Computed values

crystal, symmetry, measured, theory, remark, result
Pb₂V₂O₅(SeO₃)₂, "P-1, #2", -, HSE06 hybrid DFT, -, length of lattice vector a 6.925 Å; b lattice parameter 7.232 Å; c lattice constant 9.965 Å; α 97.34 °; angle between the a and c axes 93.65 °; angle between the a and b axes 95.81 °
orthorhombic CsPbBr3, Pnma, static permittivity = 20.5 (MHz dielectric measurement), DFT-LDA, it relaxed far from the starting structure, ε(0) 16
SrB₄O₇, "Pmn2₁, #31", -, DFT (PBEsol), -, computed min. direct gap 7.57 eV
Bi12SiO20, I23, "shear modulus = 33 GPa, Young's modulus = 84 GPa, Poisson's ratio = 0.28, C11 = 129 GPa (sillenite), C12 = 30.2 GPa", vdW-DF3-opt2, -, isotropic modulus of rigidity 34.1 GPa; effective isotropic Young modulus Y 86.6 GPa; polycrystalline Poisson's ratio ν 0.271; elastic tensor component C11 128 GPa; elastic tensor component C12 30.2 GPa; elastic tensor component C13 30.2 GPa
alpha-LiIO₃, -, "a = 5.481, c = 5.171 Å (α, single crystal)", PBE0, -, length of lattice vector a 5.485 Å; c lattice constant 5.199 Å
rhombohedral Sb₂Te₃, "R-3m, #166", "bulk modulus = 36.1 GPa (alpha, rhombohedral, powder, equation of state from earlier experiments)", r2SCAN+rVV10, -, B_0 31 GPa
KCu3S2, C2/m, "a = 14.773, b = 3.946, c = 8.182 Å (single crystal, X-ray diffraction, on the paper's own axes)", vdW-DF2, it relaxed far from the starting structure, length of lattice vector a 15.452 Å; b lattice parameter 4.059 Å; c lattice constant 9.327 Å; angle between the a and c axes 121.14 °
RbSn₂Br₅, "I4/mcm, #140", "a = 8.433, c = 14.735 Å (tetragonal, (NH4)Pb2Br5 type, 295 K, neutron powder diffraction)", HSEsol, -, length of lattice vector a 8.277 Å; c lattice constant 14.918 Å
skutterudite EuRu₄Sb₁₂, -, "saturation moment per atom = 0.3647 μB (polycrystal, 2.1 K, magnetisation)", LAK, -, net magnetization 0.4 Bohr magnetons per atom
cubic Laves phase LuIr₂, -, a = 7.453 Å (diffraction), DFT (PBEsol), -, length of lattice vector a 7.425 Å
delafossite AgInO₂, "R-3m, #166", "smallest direct gap = 3.0 eV (3-layer polytype, powder, diffuse reflectance)", r2SCAN0, -, computed min. direct gap 3.67 eV
double perovskite Cs₂NaFeCl₆, "Fm-3m, #225", band gap = 2.07 eV, HSE06 hybrid DFT, -, computed E_g 3.1 eV